PET-MAD-S 1.6+D3(BJ) (machine-learned potential) predicts that Li4Rb3KTe4 [I4mm, #107] (-0.5% biaxial strain in the (001) plane) has a volume of 30.5 Å³/atom.
PBEsol+DMFT gives Ni3ZrGe2 [P6_3/mmc, #194] a largest lasting moment of a d shell in the paramagnet of 0.074 μB, a largest instantaneous moment of a d shell of 1.009 μB and a mass enhancement of the quasiparticles of 1.215.
DFT (PBEsol) gives SiO2 [Ama2] a computed smallest direct gap of 5.668 eV. Experiment gives SiO2 (P42/mnm) an optical gap of 8.75 eV (single crystal, 290 K, optical absorption threshold).
DFT (r2SCAN) predicts that PbMgS2 [I-42d] has a hole mass (harmonic mean over directions) of 0.769 m_e.
DFT (r2SCAN) predicts that WPt5 [Amm2] has a computed band gap of 0.00 eV.
HSE12s gives MnAgIn2Te4 [I-42m] a volume of 35.5 Å³/atom.
PET-MAD-S 1.6 (machine-learned potential) gives Ti3TaIn2C2 [P3m1] a shear modulus (Hill average) of 86.42 GPa, a Young's modulus (Hill average) of 210.5 GPa, an elastic constant C11 of 247.2 GPa, an elastic constant C12 of 75.23 GPa, an elastic constant C13 of 59.41 GPa and an elastic constant C33 of 237.7 GPa.
DFT (r2SCAN) predicts that Zn3CdSe3Te [Ima2, #46] has a mean electron mass of 0.11 m_e.
DFT (r2SCAN) predicts that silver aluminum disulfide [P4_2/m, #84] has an elastic constant C33 of 63.65 GPa, an elastic constant C44 of 2.93 GPa, a Poisson's ratio (Hill average) of 0.255, a longitudinal speed of sound in a polycrystal of 2.476 km/s, a transverse speed of sound in a polycrystal of 1.420 km/s and an elastic Debye temperature of 155.8 K.
DFT (PBEsol) gives BaSr2CaSn2Ti2O12 [R3m] an energy of formation of -2.77 eV/atom.
LDA (VWN) predicts that cubic CaSiO3 perovskite [Pm-3m] (-3% uniaxial strain along [001]) has a mean electron mass of 0.40 m_e.
SOGGA predicts that Ac2S2Te [P-3m1, #164] has a volume of 31.6 Å³/atom.